DFT results

* tausonite (SrTiO3): optB86b-vdW+U theoretical largest gap near EF 2.441 eV, theoretical electronic gap between occupied and empty levels 2.441 eV; vs experiment: band gap = 3.2 eV (bulk)
* MgZn2O3 [P3m1], neutral oxygen-site vacancy (site 4 of 6), 36-atom host supercell: HSE06@PBE theoretical largest gap near EF 2.651 eV, theoretical electronic gap between occupied and empty levels 2.651 eV; vs experiment: MgZn2O3 (alloy, P63mc): band gap = 3.99 eV (film, optical transmission)
* HfZrTi2O8 [I-4], neutral zirconium interstitial, 24-atom host supercell: DFT (PBEsol) theoretical largest gap near EF 2.084 eV, theoretical electronic gap between occupied and empty levels 0.089 eV
* InGaAl2O6 [Cm], neutral aluminum-site vacancy (6-fold site), 30-atom host supercell: vdW-DF2 theoretical largest gap near EF 2.341 eV, theoretical electronic gap between occupied and empty levels 0.145 eV